Calculated properties

* tetragonal Y₃Au₂Al [No. 123]: hybrid DFT (HSE06) elastic stiffness coefficient c33 116.5 GPa, elastic stiffness coefficient c44 43.16 GPa, isotropic Poisson ratio (VRH) 0.292, longitudinal wave speed c_L in a polycrystal 3.980 km/s, aggregate shear-wave velocity V_S 2.156 km/s, θ_D^el 250.5 K
* monoclinic ScAgSn₂Se₄ [No. 10], point defect Au_{Ag}, 1 out of 4: hybrid DFT (HSE06) (remark: doubtful: the cells may differ in a second way, such as a distortion that only some of them made, so their differences needn't come from the stated change) theoretical maximum gap around the Fermi energy 0.854 eV, theoretical HOMO-LUMO gap 0.854 eV
* tetragonal MgTaRh₂ [No. 123], (1 1 0) surface plane, 8.6 Å slab: HSEsol+SOC theoretical energy band gap 0.00 eV
* monoclinic Y₂CuTe [No. 11]: DFT (PBEsol) density of states within about 0.4 eV of the Fermi energy 0.721 states/eV per atom
* triclinic K₂SnSe₃ [No. 2], neutral point defect Seᵢ, 36 atoms per supercell, pure elements as reference: hybrid DFT (HSE06) defect formation energy 0.63 eV
* rhombohedral Ti₂CuAl₄ [No. 160], (11-20) surface plane, 4.2 Å slab: HSE12 (remark: doubtful: it includes the strain energy of another functional's geometry) specific surface energy 1.42 J m-2
* Fe4Co3Pd [I4/mmm], Ru substituting for Co (next to 4 Co and 8 Fe), 1 in 12: DFT (PBEsol) substitution energy 0.76 eV
* tetragonal Co₂ZnAl₃ [No. 123], (1 1 0) surface plane, 4.0 Å slab: DFT (PBEsol) (remark: doubtful) density of states within about 0.2 eV of the Fermi energy 0.774 states/eV per atom, spin polarisation in the vicinity of the Fermi level -33.97 %
* Cs2MnBr6 [Fm-3m], (111) surface, 12.2 Å film: r2SCAN+rVV10 valence band maximum below the vacuum level 6.30 eV
* hexagonal V₂Ru₃Ir₃ [No. 187], point defect Au_{Ir}, 1 out of 9: DFT (r2SCAN) substitution energy 1.27 eV
* cubic EuHg [No. 221]: DFT (PBEsol) atomic volume 27.4 Å3/atom [observed: volume 29.21 Å³/atom (diffraction)]
* As2S5 [C2/c]: PBEsol0 theoretical maximum gap around the Fermi energy 2.819 eV, theoretical HOMO-LUMO gap 2.819 eV [observed: As2S5 (amorphous): optical gap 2.2 eV (optical absorption edge)]
* triclinic ordered PbS₀.₇₅Se₀.₂₅ [No. 2], point defect As_{Se}, 1 out of 4: hybrid DFT (HSE06) theoretical maximum gap around the Fermi energy 0.410 eV, theoretical HOMO-LUMO gap 0.000 eV
* monoclinic Ca₂Cu₂Ga [No. 15], (1 0 0) surface plane, 13.7 Å slab: DFT (LDA) theoretical energy band gap 0.00 eV
* Ti3Al7 [P-1], In substituting for Al (site 3 of 4), 1 in 21: OFR2 density of states within about 0.4 eV of the Fermi energy 0.466 states/eV per atom
* tetragonal Ti₂CoZn [No. 123], (1 1 0) surface plane, 10.6 Å slab: DFT (r2SCAN) specific surface energy 1.54 J m-2
* Ir2Cu2S5O [P1]: SevenNet-l3i5 (machine-learned potential) atomic volume 16.7 Å3/atom
* trigonal Ta₅NbC₆ [No. 164], point defect Mo_{Nb}, 1 out of 4: hybrid DFT (HSE06) density of states within about 0.4 eV of the Fermi energy 0.247 states/eV per atom
* YTaGe [P4/nmm], (100) surface, 4.0 Å film: hybrid DFT (HSE06) density of states within about 0.2 eV of the Fermi energy 0.823 states/eV per atom
* orthorhombic Ca₂MgPd₂ [No. 71], (1 0 0) surface plane, 10.8 Å slab: DFT (r2SCAN) theoretical energy band gap 0.00 eV
* C3NH5Br [P-1], sheet, 2 layers: HISS (remark: doubtful) electron effective mass m* 2.03 m_0
* tetragonal Mg₂CdZnSe₄ [No. 121], (1 0 0) surface plane, 8.9 Å slab: hybrid DFT (HSE06) specific surface energy 1.09 J m-2
* trigonal GaAl₅P₆ [No. 157], point defect Ge_{P} (site 2 of 3), 1 out of 18: MACE-MPA-0 (machine-learned potential) substitution energy 1.78 eV
* orthorhombic Cd₆SSe₂Te₃ [No. 25], point defect Sb_{Se}, 1 out of 4: mBEEF (remark: doubtful: the moment doesn't fit the electron count, so bands are partly filled on this k-mesh) theoretical maximum gap around the Fermi energy 0.586 eV, theoretical HOMO-LUMO gap 0.000 eV